Computed values

compound & space group & case & method & remark & result & observed \\
\hline
In4GaAlN6 & Cm & +2% uniaxial strain along [001], other dimensions held & HSE06@PBE & - & calculated band gap 1.2 eV & - \\
Cs$_5$Cl$_4$I & P4/mmm, No. 123 & - & GW (G0W0 from PBE) & - & calculated smallest direct gap 6.320 eV & - \\
AgLaTa$_2$O$_7$ & P4/mmm, No. 123 & - & PBEsol & - & volume 15 Å³ per atom & - \\
anatase-type tin(IV) oxide & - & - & GW (G0W0 from PBEsol) & - & calculated band gap 3.2 eV & SnO2 (tetragonal, P42/mnm): band gap = 3.6 eV \\
Pb$_3$HfTi$_2$O$_9$ & Cmmm, No. 65 & - & SCAN & doubtful & electron effective mass 0.79 electron masses & - \\
In$_3$Al$_2$P$_5$ & Imm2, No. 44 & - & HSEsol & - & calculated smallest direct gap 2.292 eV & In3Al2P5 (alloy, P63mc): band gap = 2.23 eV (nanostructure, 300 K, photoluminescence) \\
LaIn3 & Pm-3m & - & PBE & - & bulk modulus 49 GPa & - \\
Hf$_2$Ge & I4/mcm, No. 140 & -1.5% biaxial strain in the (100) plane & r2SCAN & - & volume 19 Å³ per atom & - \\
NaAlSi & P4/nmm, No. 129 & -1% biaxial strain in the (110) plane & LDA & - & calculated band gap 0.0 eV & unstrained NaAlSi (P4/nmm): band gap = 0 eV (a metal, no gap) \\
PbSi7 & Pm & - & GFN1-xTB (tight binding) & - & bulk modulus 65 GPa & - \\
Al$_4$As$_3$PO$_{16}$ & I$\bar{4}$, No. 82 & -1.5% uniaxial strain along [001] & HSE06@PBE & - & calculated band gap 6.3 eV & - \\
Pb2SSe & C2/m & - & rSCAN & - & volume 28 Å³ per atom & - \\
Cr$_2$SbTe & P$\bar{6}$m2, No. 187 & +1.2% biaxial strain in the (0001) plane & r2SCAN+rVV10 & - & volume 22 Å³ per atom & - \\
KBSi2O6 & P212121 & +1.5% uniaxial strain along [001] & r2SCAN & - & volume 12 Å³ per atom & unstrained KBSi2O6 (P212121): volume = 12.23 Å³/atom (diffraction) \\
CdZnAsI & R3m, No. 160 & -3% biaxial strain in the (0001) plane & PET-OMAD-S (machine-learned potential) & - & volume 29 Å³ per atom & - \\
PbOSe & P2$_1$3, No. 198 & - & optB88-vdW & doubtful & density of states within about 0.4 eV of the Fermi level 0.416 states/eV per atom & - \\
lanthanum lutetium oxide & P3m1, No. 156 & - & rSCAN & - & hole mass (harmonic mean over directions) 1.226 m_e & - \\
In$_3$GaTeSe$_3$ & P3m1, No. 156 & - & PBE+D3(BJ) & - & calculated band gap 0.3 eV & - \\
Ba$_2$ScNbO$_6$ & P4/mmm, No. 123 & - & r2SCAN & - & calculated band gap 0.9 eV & - \\
Ruddlesden-Popper Ba2PbO4 & I4/mmm & at 20 GPa & HSE06@PBE & - & calculated smallest direct gap 3.724 eV & - \\
Pt3NiSi4 & Pmc21 & +1.5% biaxial strain in the (001) plane, other dimensions held & PBE & doubtful & energy relative to the unstrained cell 7.545 meV/atom & - \\
L11 PtCu & R$\bar{3}$m, No. 166 & +2% biaxial strain in the (0001) plane, other dimensions held & EAM (force field) & - & energy relative to the unstrained cell 14.04 meV/atom; mean in-plane stress, positive in tension 8.470 GPa & - \\
SnSiO4 & C2 & - & HSE06@PBE & - & calculated band gap 4.4 eV & - \\
InAgO & Cmme, No. 67 & - & PBEsol & - & density of states within about 0.4 eV of the Fermi level 0.128 states/eV per atom & - \\
t-zirconium oxide & - & at 4 GPa & GLLB-SC & - & calculated smallest direct gap 7.281 eV & ZrO2 (tetragonal, P42/nmc): smallest direct gap = 5.87 eV (film, nanostructure, 5 nm layers in Al2O3 nanolaminate, Al2O3 absorption subtracted, optical transmission and reflection) \\
AuCu$_7$O$_4$ & P2/m, No. 10 & - & PBEsol & - & volume 13 Å³ per atom & - \\
SrMn$_4$O$_8$ & R$\bar{3}$m, No. 166 & - & WC & - & formation energy -2.2 eV per atom & - \\
Ge$_3$Si$_3$P$_4$As$_2$ & - & 2D sheet, +2% biaxial strain in its plane & PET-OMat-S+D3(BJ) (machine-learned potential) & - & energy relative to the unstrained cell 7.222 meV/atom; mean in-plane stress, positive in tension 1.715 N/m & - \\
L10 NiAu & - & spins ferromagnetic & PBE & - & largest spin moment on one atom 0.339 μB & - \\
barium boride & Pm$\bar{3}$m, No. 221 & - & r2SCAN & - & lowest optical phonon at the zone centre (negative if imaginary) 191.0 cm⁻¹ & - \\
Sn3Ge3Si4 & Imm2 & - & GFN1-xTB (tight binding) & without LO-TO splitting & highest zone-center phonon 399 cm⁻¹ & - \\
Co3S4 & Fd-3m & - & r2SCAN & - & volume 14 Å³ per atom & volume = 14.91 Å³/atom (diffraction) \\